compound	symmetry	case	functional	remark	calculated minimum direct band gap [eV]	observed
zinc-blende AlAs	-	-	r²SCANh	-	3.15	smallest direct gap = 2.9 eV (zinc blende, photoresponse of surface barrier contact)
Sr2CuO2Br2	I4/mmm	-	PBE0	-	4.18	-
Na3WO4Cl	P4/nmm	on the r2SCAN structure	DD-RSH-CAM with spin-orbit coupling	-	8.94	-
Nd10OSe14	I4_1/acd	on the r2SCAN+rVV10 structure	G0W0 from HSE06	4f levels left out	2.81	-
SbF3	Ama2	-	optB86b-vdW	-	4.85	-
monoclinic SrAl2O4	-	-	vdW-DF-cx	-	4.38	optical gap = 6.5 eV (onset of fundamental absorption in VUV spectra)
YCl3	C2/m	-	PBE0	-	7.29	-
CsYTe3O8	R-3	-	HSEsol	-	4.70	-
monoclinic GaTe	-	-	HSEsol	-	1.70	band gap = 1.66 eV (monoclinic layered, photoluminescence)
cubic La2O3	Ia-3	-	PBE0	-	5.84	La2O3 (C-form, Ia-3): optical gap = 5.6 eV (film, onset of strong absorption, UV absorption edge)
TlBiS2	R-3m	on the r2SCAN+rVV10 structure	CAM-B3LYP	-	3.10	band gap = 0.4 eV
K2Te	Fm-3m	-	PBE0	-	3.64	-